CuRbCl$_3$ (C2/c), neutral interstitial H atom (H$_\text{i}$), 40-atom cell | sX-LDA (remark: doubtful) | calculated largest energy gap near the Fermi level: 1.482 eV | calculated ε(lowest unoccupied) − ε(highest occupied): 1.482 eV | net spin magnetic moment per cell: 5 μ_B | maximum local spin moment: 0.785 μ_B
chalcopyrite SnMgSb$_2$, Si dopant on a Sn site (SiSn), 1 in 10 | B1WC | calculated largest energy gap near the Fermi level: 1.342 eV | calculated ε(lowest unoccupied) − ε(highest occupied): 1.342 eV
wolframite-type TaScO$_4$, Ag dopant on a Sc site (AgSc), 1 in 4 | optB86b-vdW | calculated largest energy gap near the Fermi level: 2.727 eV | calculated ε(lowest unoccupied) − ε(highest occupied): 0.038 eV
CsBF$_4$ (Pnma) | HSE06 | calculated largest energy gap near the Fermi level: 10.07 eV | calculated ε(lowest unoccupied) − ε(highest occupied): 10.07 eV
wurtzite BeO (P63mc), P substituting for O, 6.25% P | r²SCAN0 | calculated largest energy gap near the Fermi level: 4.275 eV | calculated ε(lowest unoccupied) − ε(highest occupied): 3.075 eV | net spin magnetic moment per cell: 1 μ_B | maximum local spin moment: 0.360 μ_B [lab value: undoped BeO (wurtzite, P63mc): band gap 10.6 eV]
ordered Sc$_{0.375}$Ga$_{0.125}$Al$_{0.5}$N (Cm) | DD-r²SCANH | calculated largest energy gap near the Fermi level: 4.988 eV | calculated ε(lowest unoccupied) − ε(highest occupied): 4.988 eV
orthorhombic ZnCu$_2$SiS$_4$, Ge dopant on a Zn site (GeZn), 1 in 4 | DD-RSH-CAM | calculated largest energy gap near the Fermi level: 2.871 eV | calculated ε(lowest unoccupied) − ε(highest occupied): 2.871 eV [lab value: undoped ZnCu2SiS4 (orthorhombic, wurtzite-derived, Pmn21): band gap 2.94 eV]
ordered In$_{0.4}$Ga$_{0.4}$Al$_{0.2}$As (I$\bar{4}$m2), Pb dopant on an In site (PbIn), 1 in 6 | HSE06 | calculated largest energy gap near the Fermi level: 0.574 eV | calculated ε(lowest unoccupied) − ε(highest occupied): 0.000 eV
InN (F$\bar{4}$3m), Pd dopant on an In site (PdIn), 1 in 16 | HSE12 | calculated largest energy gap near the Fermi level: 0.778 eV | calculated ε(lowest unoccupied) − ε(highest occupied): 0.778 eV | net spin magnetic moment per cell: 3 μ_B | maximum local spin moment: 1.324 μ_B [lab value: undoped InN (zincblende, F-43m): band gap 0.61 eV (direct)]
Na3Sr2CaSb2Bi (Amm2), neutral Sr-on-Ca antisite, 36-atom cell | r²SCAN+rVV10 | calculated largest energy gap near the Fermi level: 1.158 eV | calculated ε(lowest unoccupied) − ε(highest occupied): 1.158 eV
CsMgI3 (P63/mmc), S substituting for I, 1 in 18 | HSE06 | calculated largest energy gap near the Fermi level: 2.620 eV | calculated ε(lowest unoccupied) − ε(highest occupied): 1.566 eV | net spin magnetic moment per cell: 1 μ_B | maximum local spin moment: 0.493 μ_B [lab value: undoped CsMgI3 (CsNiCl3 type, P63/mmc): band gap 4.8 eV (approximate value)]
GaNa$_3$I$_4$ (I4/mmm), Sn dopant on a Ga site (SnGa), 1 in 4 | HSE06 (remark: doubtful: a missing or small moment may come from starting with too little spin, or none) | calculated largest energy gap near the Fermi level: 2.153 eV | net spin magnetic moment per cell: 0.000 μ_B | maximum local spin moment: 0.000 μ_B